DFT results

1. gamma-CuTi (001) (P4/nmm, tetragonal), 17.5 Å thick film: PBEsol WF 4.3 eV
2. SnAgLi2 (110) (F-43m, cubic), 7.0 Å thick film: PBE WF 4.0 eV
3. TiSi (Cmmm), (010) surface, 12.3 Å film: r2SCAN WF 3.6 eV
4. Ba2SrPt3Sb3 (R32), (10-10) surface, 9.1 Å film: r2SCAN WF 3.4 eV
5. hexagonal WN (11-20) (P-6m2, hexagonal), 5.7 Å thick film: LDA WF 4.7 eV [experimental value: WN (phase not stated): work function 5 eV]
6. VS2, Bi substituting for V in a sheet, 1 in 12: PBEsol WF 5.6 eV
7. TaSe2 (P63/mmc, hexagonal), freestanding sheet, thickness of 3 layers: PBE+D3(BJ) WF 5.4 eV [experimental value: TaSe2 (P63/mmc): work function 5.5 eV (film, 4 layers, in-situ ultraviolet photoemission)]
8. ReNbGe4 (100) (C2/m, monoclinic), 16.5 Å thick film: PBEsol WF 4.9 eV
9. CuNi (001) (C2/m, monoclinic), 4.2 Å thick film: AM05 WF 4.6 eV
10. NbC (P63/mmc), (0001) surface, 4.4 Å film: PBE WF 3.5 eV [experimental value: NbC (Fm-3m): work function 4.02 eV (298 K)]
11. B2 AlCo (110) (Pm-3m, cubic), 8.0 Å thick film: PBE WF 4.9 eV
12. AuYGe (11-20) (P63mc, hexagonal), 4.4 Å thick film: PBEsol WF 4.1 eV